Calculated properties

Task: estimate the optB88-vdW result for the (100) face of KFeAgF6 in C2, no. 5 (film 5.9 angstroms in thickness).
Answer: net magnetic moment 0.4 μB/atom

Task: estimate the r2SCAN result for FePtTe4 in P2/m.
Answer: net magnetic moment 0.2 μB/atom

Task: estimate the PBEsol result for the (110) face of CrMnRuSb in F-43m, no. 216 (film 8.6 angstroms in thickness) (remark: doubtful: the cells may be in different spin or electronic states, so their differences needn't come from the stated change).
Answer: net magnetic moment 1.0 μB/atom

Q: What does r2SCAN+rVV10 give for a 2D sheet of NbCrS5 in P21/m, no. 11 (2L)?
A: The net magnetic moment is 0.4 μB/atom.

Task: estimate the r2SCAN result for the (100) face of perovskite InCrO3 (film 8.0 angstroms in thickness) (remark: not the ground state).
Answer: net magnetic moment 0.6 μB/atom

Q: What does r2SCAN give for a film, in (110) orientation, of GdPdBi (ca. 12 Å thick, outermost gadolinium exchanged for lanthanum)?
A: The net magnetic moment is 1.4 μB/atom.

Q: What does LDA give for the (110) surface of MnAgAl2 in P4/mmm (9.8 Å film)?
A: The net magnetic moment is 0.6 μB/atom.

Experimentally, Fe (bcc, Im-3m) has a saturation moment per atom of 2.2 μB.
Task: estimate the HSE06 result for A15 iron in Pm-3n, no. 223.
Answer: net magnetic moment 2.9 μB/atom

Q: What does r2SCAN give for a 2D sheet of Li2ReBr6 in P-31m, no. 162 (2L) (remark: not the ground state)?
A: The net magnetic moment is 0.3 μB/atom.

Task: estimate the HSEsol result for the (100) face of perovskite NaCoF3 (film 11.2 angstroms in thickness) (remark: not the ground state).
Answer: net magnetic moment 0.6 μB/atom

Q: What does LDA give for TiBr2I in Ama2?
A: The net magnetic moment is 0.0 μB/atom.

Task: estimate the HLE16 result for the (010) face of Ca2NiWO6 in P21/c, no. 14 (film 11.0 angstroms in thickness).
Answer: net magnetic moment 0.2 μB/atom